DFT results

Q: What does PBEsol give for trigonal CoNi2Sn3 (P-3m1)?
A: The calculated energy gap is 0.0 eV.

Task: estimate the r2SCAN result for tetragonal FeNi9Pd2 (P4/mmm).
Answer: calculated energy gap 0.0 eV

Task: estimate the OFR2 result for rhombohedral MgVBr6 (R-3).
Answer: calculated energy gap 0.0 eV

Task: estimate the B3LYP result for C14H12Cl6Si2 (P-1) (+1% biaxial strain in the (001) plane).
Answer: calculated energy gap 5.6 eV

Task: estimate the B3LYP result for rhombohedral Mg5ZnSSe5 (R3).
Answer: calculated energy gap 3.9 eV

Q: What does HSE06 give for a free-standing 2D crystal of ordered CdSe0.75Te0.25?
A: The calculated energy gap is 0.3 eV.

Q: What does r2SCAN give for Ga5P3As2 (C2)?
A: The calculated energy gap is 1.7 eV.
Experimentally, GaAs0.4P0.6 (alloy, F-43m) has a band gap of 2.1 eV (300 K).

Task: estimate the HSEsol result for tetragonal SrLa2Se2F4 (I4/mmm).
Answer: calculated energy gap 2.1 eV

Task: estimate the HSE06 result for cubic HfNi4Li (F-43m).
Answer: calculated energy gap 0.0 eV

Q: What does HSE06 give for rhombohedral bismuth triselenide (R-3)?
A: The calculated energy gap is 1.3 eV.
In experiments on Bi2Se3 (rhombohedral tetradymite, R-3m), the band gap is 0.22 eV (10 K, luminescence).

Q: What does evGW0@r2SCAN give for orthorhombic Ca2Ti2S3O3 (Fmm2)?
A: The calculated energy gap is 2.2 eV.

Task: estimate the HSEsol result for monoclinic AgHg2GaS2Se2 (Cm).
Answer: calculated energy gap 0.6 eV

Task: estimate the HSEsol result for Hf2Se5S (Pm).
Answer: calculated energy gap 0.9 eV

Task: estimate the HSE06 result for Ta3Tl2S6 (R32).
Answer: calculated energy gap 0.0 eV

Q: What does HSE06 give for tetragonal CaAuAs (P4/nmm)?
A: The calculated energy gap is 0.0 eV.

Task: estimate the LDA result for tetragonal YFeB (P4/nmm) ((001) in-plane biaxial strain of +3%).
Answer: calculated energy gap 0.0 eV

Task: estimate the HISS result for monoclinic Fe2Ir4Pt3 (C2/m) (remark: not the ground state).
Answer: calculated energy gap 0.0 eV

Task: estimate the PBE0 result for CuSiO3 (Pmma) (remark: not the ground state).
Answer: calculated energy gap 4.5 eV
As measured, CuSiO3 (dehydrated dioptase, R-3) has a band gap of 3.52 eV (powder, 300 K, UV-VIS reflectance).

Q: What does HSE06 give for monoclinic Ca3MgMo4O16 (C2) (strained +1.5% in shear between [001] and [010])?
A: The calculated energy gap is 4.2 eV.

Task: estimate the HSE06 result for monoclinic ordered Mg0.5Zn0.5PbP2O8 (C2/m).
Answer: calculated energy gap 2.7 eV

Task: estimate the rMGGAC result for tetragonal ordered In0.4Ga0.2Al0.4P (I-4m2).
Answer: calculated energy gap 2.1 eV

Q: What does mTASK give for BaCrO4 (I41/a)?
A: The calculated energy gap is 3.5 eV.
As measured, BaCrO4 (Pnma) has a band gap of 2.63 eV (powder, UV-visible diffuse reflectance).

Q: What does rev-vdW-DF2 give for MnBr3 (R-3) (no spin)?
A: The calculated energy gap is 0.0 eV.

Q: What does WC give for cubic Co3Si (Fm-3m)?
A: The calculated energy gap is 0.0 eV.
In the lab, Co3Si (phase not stated) shows a band gap of 0 eV (metallic, no gap).

Task: estimate the HSE06 result for TlCu3Se2 (C2/m).
Answer: calculated energy gap 0.8 eV

Q: What does HSE06 give for hexagonal lithium niobite (P63/mmc) (under uniaxial strain of +1.5% in the [1-100] direction)?
A: The calculated energy gap is 2.3 eV.

Task: estimate the HSE06 result for triclinic gallium orthoniobate (P1) (P1 site ordering, fraction of unlike pairs = 59%).
Answer: calculated energy gap 3.8 eV

Task: estimate the PBEsol+DMFT result for Cu7Fe (Fm-3m) (remark: not the ground state).
Answer: calculated energy gap 0.0 eV

Task: estimate the PBEsol result for rhombohedral Ta5W3 (R32) (under uniaxial strain of +2% in the [0001] direction).
Answer: calculated energy gap 0.0 eV

Q: What does PBEsol give for MgCd2Zn2O5 (C2221)?
A: The calculated energy gap is 0.5 eV.

Q: What does HSE06 give for orthorhombic Ti2N2S (Cmc21) (under uniaxial strain of -2% in the [001] direction)?
A: The calculated energy gap is 2.2 eV.

Task: estimate the HSE06 result for Cs2CdPbO4 (P2/m).
Answer: calculated energy gap 2.2 eV